Within revPBE+D3, rock-salt SrSe in #225 is found to have a calculated direct gap Eg^dir of 2.82 eV. As measured, it has a smallest direct gap of 4.47 eV (NaCl type, single crystal, 2 K, direct gap at X point).
tetragonal TlS in I4/mcm (on the r2SCAN+rVV10 structure) was studied in G0W0@r²SCAN, plus r²SCAN's shift by spin-orbit coupling, where its calculated direct gap Eg^dir equals 1.57 eV. Measurements on TlS (TlS II, α-NaFeO2 type, R-3m) find an optical gap of 1.0 eV (298 K, metastable high-pressure phase, measured at ambient pressure; approximate, ±0.1 eV, optical absorption).
Within r²SCAN+rVV10, hcp Ho is found to have an atomic volume of 31.1 A^3/atom. Experimentally, Ho (P63/mmc) has a volume of 31.12 Å³/atom (diffraction).
Within BLYP, rock-salt NaF in #225 is found to have a calculated direct gap Eg^dir of 6.11 eV. When it is measured, the band gap is 12.0 eV (NaCl structure, approximate value).
Within revPBE, dolomite CaMg(CO₃)₂ in #148 (remark: of the electrons alone, at long wavelengths) is found to have an optical refractive index of 1.64 and a birefringence of 0.186. Experiment gives CaMg(CO3)2 (R-3) a refractive index of 1.626 (dolomite, single crystal, at 589 nm, mean of the principal indices) and a size of the birefringence of 0.179 (dolomite, single crystal, at 589 nm, maximum birefringence).
cubanite (CuFe₂S₃) in #62 was studied in HSEsol, where its elastic stiffness constant C33 equals 109 GPa, its elastic stiffness constant C44 equals 23.8 GPa and its elastic stiffness constant C66 equals 18.6 GPa.
Mo₂N in #141 was studied in DFT-PBEsol, where its atomic volume equals 11.8 A^3/atom. When it is measured, the volume is 11.76 Å³/atom (diffraction).
Within rev-vdW-DF2, Rh₂VSn in #139 is found to have a spin moment per V atom of 1.07 μ_B.
Within rev-vdW-DF2, tetragonal Cd₃P₂ is found to have an E_form of -0.04 eV atom⁻¹. As measured, it has a formation enthalpy of -120 kJ/mol (298 K, thermochemical tables).
Within HSEsol, double perovskite Ba₂MgWO₆ in #225 is found to have an E_form of -2.89 eV atom⁻¹.
wurtzite InN was studied in B3LYP, where its elastic stiffness constant C33 equals 228 GPa, its elastic stiffness constant C44 equals 55.5 GPa and its elastic stiffness constant C66 equals 62.9 GPa. When InN (P63mc) is measured, the C33 is 265 GPa (film, grazing-incidence inelastic x-ray scattering), the C44 is 55 GPa (film, grazing-incidence inelastic x-ray scattering) and the C66 is 58 GPa (film, grazing-incidence inelastic x-ray scattering).
ZnIn2Te4 in I-4 was studied in r²SCAN+rVV10, where its cell parameter a equals 6.157 angstrom and its unit-cell parameter c equals 12.335 angstrom. In the lab, ZnIn2Te4 (I-4) shows a = 6.122, c = 12.24 Å (defect chalcopyrite, 298 K).
K₂Mg(CO₃)₂ in #166 was studied in DFT-HSE06, where its calculated direct gap Eg^dir equals 6.24 eV.
Within revPBE+D3, wurtzite ZnS is found to have a shear modulus of a randomly oriented polycrystal of 31.3 GPa, a polycrystalline Young's modulus E of 82.9 GPa, an effective isotropic Poisson ratio of 0.322, an elastic stiffness constant C11 of 121 GPa, an elastic stiffness constant C12 of 60.5 GPa and an elastic stiffness constant C13 of 46.5 GPa. Experimentally, it has a shear modulus of 33.3 GPa (single crystal), a Young's modulus of 87.3 GPa (single crystal), a Poisson's ratio of 0.31 (single crystal), a C11 of 122 GPa (single crystal, ultrasonic), a C12 of 66.3 GPa and a C13 of 50.9 GPa.
Within TASK, Cs₂ZnGe₃Te₈ in #19 (after r2SCAN+rVV10 structural relaxation) is found to have a calculated bandgap of 1.15 eV. When Cs2ZnGe3Te8 (P212121) is measured, the band gap is 1.07 eV (orthorhombic).
Within r²SCAN+D3, wurtzite AlN is found to have an ω_max(Γ) with LO-TO splitting of 934 cm^-1. Measurements on it find a zone-centre LO phonon of 916 cm⁻¹ (wurtzite, E1).